Crystal  Symmetry  System  observed  Functional  Volume [Å³ per atom]
La₆AsP₂Sb₃  C2/m, #12  -  -  PET-MAD-S 1.6 (machine-learned potential)  31.4
Sr₂ZnIn₃  Cm, #8  -  -  GGA-PBEsol  27.1
LaCdSi  I4₁md, #109  -  -  r²SCAN  25.2
ZrCoNiZn  F-43m, #216  -  -  GGA-PBEsol  13.4
MgGa  R-3m  -  MgGa (I41/a): volume 19.16 Å³/atom (diffraction)  PET-OMat-S (machine-learned potential)  19.6
NiAl₄Ga  P4/mmm, #123  -  -  HSE06  16.5
Ca₂VO₄  I4/mmm, #139  -  -  r²SCAN  11.8
Zn₂GeSeS₃  Cm, #8  -  -  PET-MAD-S 1.6+D3(BJ) (machine-learned potential)  21.6
Bi₂SSe₂  Pnnm, #58  -  -  r²SCAN  30.5
MnAu₂Ga  Fm-3m, #225  -1.2% [110] uniaxial strain  -  r²SCAN+rVV10  16.1
CoRhAg₂Te₈  C2/m, #12  -  -  r²SCAN  26.5
barium triselenide  P-42₁m, #113  at a pressure of 0.5 GPa  BaSe3 (P-421m) at ambient pressure: volume 28.15 Å³/atom (diffraction)  PET-MAD-S 1.6 (machine-learned potential)  28.4
LaAuO₃  Ama2, #40  -  LaAuO3 (Pbcm): volume 15.02 Å³/atom (diffraction)  LDA  14.4
Cs₂SrCaH₆  Fm-3m, #225  -  -  BEEF-vdW  22.1
ZnHfF₆  R-3, #148  -  -  optB88-vdW  13.4
titanium  Pm-3n, #223  -  Ti (P63/mmc): volume 17.66 Å³/atom (diffraction)  SevenNet-l3i5 (machine-learned potential)  17.6